| compound | space group | system | experimental value | functional | remark | result |
|---|---|---|---|---|---|---|
| Sr$_2$MnNbO$_6$ | Fm$\bar{3}$m | - | - | HLE17 | - | net spin moment 0.40 Bohr magnetons per atom |
| Fe$_3$Ni | Cmmm | - | - | r2SCAN | - | heat of formation -0.03 eV per atom |
| In$_4$Bi$_3$PS$_4$ | Cm | - | - | mBEEF | doubtful: it includes the strain energy of another functional's geometry | heat of formation -0.33 eV per atom |
| BaCaNH | P63mc | - | - | HSE06 | - | calculated E$_g$ (direct) 2.804 eV; hole eff. mass (directional harmonic avg.) 1.753 m_e |
| Ga4AlPN6 | R3 | - | - | PET-OMat-S+D3(BJ) (machine-learned potential) | - | C$_{44}$ 27.90 GPa; Poisson's ratio ν$_H$ in the Hill approximation 0.334 |
| IrCo$_4$Ni$_2$ | R3m | -3% biaxial strain parallel to (0001), zero out-of-plane strain | - | PBEsol | - | net spin moment 1.06 Bohr magnetons per atom |
| Cs4SnO4 | C2/m | - | - | MACE-MPA-0 (machine-learned potential) | doubtful: it relaxed to a cell whose proportions differ from the given one's by over 8% | G$_{VRH}$ 4.04 GPa; E$_{Hill}$ 11.19 GPa; Poisson's ratio ν$_H$ in the Hill approximation 0.385; polycrystalline longitudinal sound velocity 2.175 km s⁻¹; polycrystalline transverse sound velocity 0.940 km s⁻¹; elastic Debye temperature θ$_D$ 103.1 K |
| Ge10Sn3SiC2 | Cm | +3.6% uniaxial strain along [010] | - | r2SCAN | - | near-Fermi-level density of states (DOS, window half-width ≈ 0.4 eV) 0.155 states/eV per atom; total energy per atom referenced to zero strain 9.316 meV per atom; uniaxial tensile stress (negative in compression) 3.822 GPa |
| orthorhombic mercuric oxide | - | (010) biaxial strain, ε = -1.6% | unstrained HgO (Pnma): volume = 16.07 Å³/atom (diffraction) | HSE06+D3 | - | V/N 17.0 A^3/atom |
| ordered In$_{0.2}$Ga$_{0.8}$N | Cm | under 6 GPa pressure | - | r2SCAN | - | V/N 11.8 A^3/atom |
| PtAg | Pm$\bar{3}$m | - | - | SCAN | - | V/N 15.9 A^3/atom |
| germanium dioxide | I4/m | - | GeO2 (rutile, P42/mnm): band gap = 4.68 eV (10 K, optical absorption) | HSE06 | - | calculated E$_g$ (direct) 4.920 eV |